Computed values

1. trigonal NiAuAgIn₂ in #156, uniaxially strained by -1% along [112̄0]: DFT (PBEsol) mean atomic volume 18.5 Å3/atom
2. hexagonal Zr₃Ti₃GaBi₂ in #189, (0001) in-plane biaxial strain of +1.6%: vdW-DF3-opt2 N(E) within ~0.2 eV of E_F 0.430 states/eV per atom
3. 2H-BaNiO3 in P63/mmc, +1% biaxial strain in the (11-20) plane: hybrid DFT (HSE06) mean atomic volume 13.4 Å3/atom [observed: unstrained BaNiO3 (P63/mmc): volume = 13.20 Å³/atom (diffraction)]
4. cubic PdCu₄Ag in #216: rMS-RPBEl (remark: doubtful: it includes the strain energy of another functional's geometry) formation energy 0.01 eV per atom
5. orthorhombic Sr₄MgZn₃Ge₄ in #44: DFT (PBEsol) mean atomic volume 24.4 Å3/atom
6. orthorhombic TbCrPb in #62: DFT (PBE) formation energy -0.05 eV per atom
7. orthorhombic Ga₄BPAs₄ in #44, (100) in-plane biaxial strain of -1%: DFT (PBEsol) (remark: doubtful: the gap is so narrow that the bands may be crossed or inverted) computed E_g^dir 0.153 eV
8. Mg7Ga in P-6m2, on the lattice of Mg7Sn: MACE-MPA-0 (machine-learned potential) Hill-averaged shear modulus G_H 14.67 GPa, isotropic Young's modulus in the Voigt–Reuss–Hill (VRH) scheme 37.94 GPa, elastic tensor component C11 50.01 GPa, elastic tensor component C12 21.03 GPa, elastic tensor component C13 18.94 GPa, elastic tensor component C33 56.89 GPa
9. tetragonal InTe, (100) in-plane biaxial strain of -2.4%: DFT (r2SCAN) strain energy E_s 6.174 meV atom⁻¹, mean in-plane stress σ_∥ (positive = tensile) -1.275 GPa
10. tetragonal H₄Pb₂CuO₄Br₂ in #99: SevenNet-l3i5 (machine-learned potential) lowest optical-branch frequency at the BZ center (negative for an imaginary mode) 41.40 cm^-1
11. Ag2HgGeS2Te2 in Aem2: DFT (PBEsol) formation energy -0.12 eV per atom
12. CI4 in Fdd2: PBEsol+D3 computed bandgap 1.00 eV